AuCuFe2O4 (No. 187), -1.2% (0001) biaxial strain
functional: PBEsol
remark: doubtful: it relaxed to a cell whose proportions differ from the given one's by over 8%
mean atomic volume: 10.2 A^3/atom

Cu2ZnGeS4 (No. 40), -2% (001) biaxial strain
functional: PBEsol
mean atomic volume: 18.0 A^3/atom

karelianite (V2O3), +1% strain applied along the [11-20] axis
functional: r2SCAN
mean atomic volume: 10.1 A^3/atom
lab value: unstrained V2O3 (R-3c): volume = 9.86 Å³/atom (diffraction)

Sr2CuO2I (No. 166), -0.8% (0001) biaxial strain
functional: WC
mean atomic volume: 23.2 A^3/atom